DFT (PBEsol) predicts that a (1 0 0)-oriented surface of HfTa2O6 in #139 (7.1 Å thick film) has a surface energy of 1.0 J/m². DFT (PBE) gives a (0001)-oriented surface of alpha-quartz GeO2 in #152 (9.6 Å thick film) an electron affinity of 4.9 eV. PBE0@PBE gives the (100) surface of SnSi2 in I-4m2 (6.1 Å film, hydrogen-capped) a calculated smallest direct gap of 2.317 eV. DFT (PBEsol) gives Ba2SrCa3Hg4 in #6 an energy of formation of -0.5 eV per atom. r2SCAN+D3(BJ) predicts that a tin substitutional on antimony (SnSb) (site 2 of 2) in AgAlSb4O12 in #10 (Sn doping level: 25%) (remark: doubtful) has a density of states within about 0.4 eV of the Fermi level of 0.180 states/eV per atom. DFT (PBE) predicts that Sb substituting for Si (site 2 of 2) in PtPdSi2 in Pmn21 (6.25% Sb) has a density of states within about 0.4 eV of the Fermi level of 0.295 states/eV per atom. SCAN predicts that substitutional gold (AuAg) in Ag (1 of 27 replaced) (remark: doubtful) has a density of states within about 0.4 eV of the Fermi level of 0.262 states/eV per atom. DFT (PBEsol) gives a lead substitutional on platinum (PbPt) (next to 12 Pt) in Pt7Au in #225 (1 of 28 replaced) a lattice constant a of 7.911 Å, a mean distance from the doped site to its 12 nearest neighbours of 2.836 Å and a change in volume per atom of 1.459 %. B3LYP predicts that a (1 1 0)-oriented surface of MgZn4O5 in #139 (6.4 Å thick film) has a calculated band gap of 3.0 eV. Experimentally, Mg0.2Zn0.8O (wurtzite, P63mc) has a band gap of 3.58 eV (film, 300 K, UV-Vis transmittance and reflectance). DFT (PBEsol) gives a (0 1 0)-oriented surface of SnSiO4 in #65 (6.4 Å thick film) a surface energy of 1.1 J/m². DFT (PBEsol) gives Pt2HgTe3 in #164 (remark: doubtful) an energy of formation of -0.3 eV per atom. LAK gives a neutral tin interstitial (Sn_i) in Sn4As3 in #166 (28-atom supercell) (remark: doubtful) a density of states within about 0.4 eV of the Fermi level of 0.253 states/eV per atom. DFT (LDA) gives a (0 1 0)-oriented surface of Ge2SiC3 in #8 (9.6 Å thick film) (remark: doubtful: it includes the strain energy of another functional's geometry) a surface energy of 1.6 J/m². DFT (PBEsol) predicts that MgSiO3 in #12 has a calculated band gap of 4.5 eV. As measured, MgSiO3 (enstatite, Pbca) has a band gap of 8.8 eV (300 K, normal-incidence specular reflectance). DFT (PBE) predicts that a neutral indium monovacancy (VIn) (next to 4 P) in In3Ga3P5As in #156 (36-atom supercell) has a mean outward shift of the defect site's first shell of neighbours of -0.325 Å and a largest shift of a host atom of 0.365 Å. PBEsol+D3(BJ) gives a (11-20)-oriented surface of Si2CGe in #160 (7.1 Å thick film) a work function of 4.7 eV.